First-principles data

Crystal & measured & Functional & Largest single-site spin moment (m_max) [μ_B] \\
\hline
cobalt aluminate spinel & ordered moment = 1.9 μB (spinel, for Co, 3 K, neutron powder diffraction) & LDA & 2.600 \\